tetragonal zirconium oxysulfide by HSE06 => theoretical smallest direct gap 1.674 eV
TiIrGe (F-43m) by HISS+SOC => density of states within about 0.2 eV of the Fermi level 0.945 states/eV per atom, mean Fermi velocity 2.813 10⁵ m/s
LaIrH6 (R-3m), +2.4% biaxial strain in the (11-20) plane by r2SCAN (remark: without LO-TO splitting) => top optical phonon 2141 cm-1
Cs2CaCd2S4 (C2/m), +2.4% uniaxial strain along [100] by PBEsol => energy relative to the unstrained cell 1.934 meV/atom, uniaxial stress, positive in tension 0.901 GPa
CsNaLi2Sn2S4 (Cm) by PBEsol => hole mass (harmonic mean over directions) 1.776 m_e, shear modulus (Hill average) 4.41 GPa, Young's modulus (Hill average) 11.64 GPa, Poisson's ratio (Hill average) 0.320, longitudinal speed of sound in a polycrystal 2.231 km/s
Br3Ca2Cl3Li2 (P1) by r2SCAN => density 2.810 g/cm³, mean distance to the nearest neighbour 2.553 Å, lattice constant a 6.821 Å, lattice constant b 6.907 Å, lattice constant c 7.389 Å, mean distance from Cl to its 4 nearest neighbours 2.751 Å
Mg2SiO4 (P-3m1) by r2SCAN+D3(BJ) (remark: without LO-TO splitting) => top optical phonon 992 cm-1; vs experimental value: Mg2SiO4 (spinel, Fd-3m): highest zone-centre phonon 837 cm⁻¹ (powder, micro-Raman)
germanium (Cmcm) by r2SCAN => density of states within about 0.2 eV of the Fermi level 0.407 states/eV per atom, mean Fermi velocity 14.94 10⁵ m/s
AgFO4SZn (C2/c), at the lattice parameters of NaZnSO4F by GW (G0W0@r2SCAN) => theoretical smallest direct gap 5.625 eV
Al3As5B2 (R3m) by r2SCAN => volume 19.2 Å³/atom
CGe2Si4Sn (Pm), (001) in-plane biaxial strain of +1% by PBEsol => lowest optical phonon at the zone centre (negative if imaginary) 52.23 cm⁻¹
L21-AlNi2Ti by r2SCAN => energy of formation -0.64 eV/atom
ZrGa2Ge (I4/mmm) by PET-OMAD-S (machine-learned potential) => lowest optical phonon at the zone centre (negative if imaginary) 83.62 cm⁻¹
Cs2RbTlCl4 (I4/mmm), +1% uniaxial strain along [001] by HSE06 => lowest optical phonon at the zone centre (negative if imaginary) -49.37 cm⁻¹
AuCl3CsK3 (Pm-3m), (111) in-plane biaxial strain of -3% by r2SCAN => energy relative to the unstrained cell 4.127 meV/atom, mean in-plane stress, positive in tension -0.619 GPa
magnesium metastannate (P2_1/m), uniaxial strain ∥ [010]: -2.4%, transverse dimensions constant by BEEF-vdW => energy relative to the unstrained cell 6.130 meV/atom, uniaxial stress, positive in tension -5.765 GPa
CoO12Sc6 (R-3) by OFR2 => density of states within about 0.4 eV of the Fermi level 0.447 states/eV per atom, spin polarisation near the Fermi level -63.74 %, largest spin moment on one atom 1.438 μB
CaAg2In (P4/mmm) by r2SCAN (remark: doubtful) => mean Fermi velocity 7.889 10⁵ m/s
HfMg2OS3 (Cm) by PBEsol => bulk modulus 28 GPa
Al4N3P (Cm) by AM05 => hole mass (harmonic mean over directions) 0.387 m_e
AsSc4Se3 (Cmmm), (001) in-plane biaxial strain of +2% by PET-OMat-S (machine-learned potential) (remark: without LO-TO splitting) => top optical phonon 248 cm-1
RhRu2Ta (I-4m2) by MACE-MPA-0 (machine-learned potential) (remark: without LO-TO splitting) => top optical phonon 180 cm-1
B2 CoFe (Pm-3m) by MEAM (force field) => volume 11.7 Å³/atom; vs experimental value: volume 11.66 Å³/atom (diffraction)
TaNi2Si2 (I4/mmm) by LDA => volume 12.3 Å³/atom